Calculated properties

formula, functional, calculated direct band gap [eV], observed
1T-HfSe2, rVV10, 1.364, "smallest direct gap 2.02 eV (1T, reflectivity)"